Computed values

| Formula | Space group | Case | experiment | Theory | Volume [Å³ per atom] |
|---|---|---|---|---|---|
| BeAg2SiC2 | P-6m2, No. 187 | - | - | r2SCAN+rVV10 | 13 |
| Ta2Nb3P5 | R-3m | - | - | GGA-PBE | 16 |
| rhombohedral barium metatitanate | - | +2.4% (0001) biaxial strain | unstrained BaTiO3 (R3m): volume 12.83 Å³/atom (diffraction) | DFT-LDA | 13 |
| Ti2NbN3 | I4/mmm, No. 139 | - | - | DFT-LDA | 10 |
| Ni7Ge2Si2 | P3m1, No. 156 | - | - | DFT-LDA | 11 |
| carbon | Fd-3m, No. 227 | -0.5% (001) biaxial strain | unstrained C (Fd-3m): volume 5.67 Å³/atom (313 K, diffraction) | GFN1-xTB (tight binding) | 6 |
| CdHgTe2 | P-4m2 | +2% biaxial strain in the (100) plane | - | GGA-PBEsol | 35 |
| ordered NiGe0.25Si0.75 | R3, No. 146 | -0.5% (0001) biaxial strain | - | SevenNet-l3i5 (machine-learned potential) | 12 |
| KScHf2O6 | Pmm2, No. 25 | - | - | MACE-MPA-0 (machine-learned potential) | 14 |
| tin(II) sulfate | Pnma, No. 62 | P = 6 GPa | SnSO4 (Pnma) at ambient pressure: volume 13.87 Å³/atom (diffraction) | rVV10 | 12 |
| lanthanum scandium oxide | P3m1, No. 156 | P = 3 GPa | LaScO3 (Pnma) at ambient pressure: volume 13.31 Å³/atom (diffraction) | WC | 13 |
| TiTa2NbC4 | Cm, No. 8 | +1.5% (010) biaxial strain | - | SevenNet-l3i5 (machine-learned potential) | 11 |